First-principles data

Calculations on antiferrodistortive strontium titanate with r2SCAN+U yield a calculated band gap of 2.49 eV. Experimentally, it has a band gap of 3.26 eV (perovskite, single crystal, 3 K, optical absorption).
Calculations on Li$_3$GeBO$_5$ in P2$_1$/c with B3LYP yield a calculated band gap of 6.85 eV.
With HSE06, we obtain for Sr$_4$Sn$_{12}$GeO$_{15}$ in P3 a calculated band gap of 0.00 eV.
Calculations on ScGa$_3$N$_4$ in Pmn2$_1$ with HSE06 yield a calculated band gap of 3.79 eV.
With r2SCAN, we obtain for Ni6O5 in P4/mmm a calculated band gap of 0.00 eV.
With HSE06, we obtain for Pb$_2$MoTe$_2$F$_{26}$ in P$\bar{1}$ a calculated band gap of 4.71 eV.
Calculations on TlAl3(BO3)4 in R32 with HSE06 yield a calculated band gap of 3.30 eV.
With HSE06, we obtain for Li$_5$Ba$_6$Cu$_5$MgGe$_4$Si$_2$S$_{24}$ in P1 a calculated band gap of 2.76 eV.
Calculations on NaErSiO4 in Pnma with HSE06 (remark: 4f levels left out) yield a calculated band gap of 6.07 eV.
With HSE06, we obtain for Cu$_4$Ga$_3$AlTe$_8$ in C2 a calculated band gap of 1.47 eV. Experimentally, CuAl0.25Ga0.75Te2 (alloy, I-42d) has a band gap of 1.34 eV (nanostructure).
With HSE06, we obtain for BaSrCaH2S2 in I4mm a calculated band gap of 3.58 eV.
Calculations on YAlBr$_6$ in P$\bar{1}$ with HSE06 yield a calculated band gap of 4.34 eV.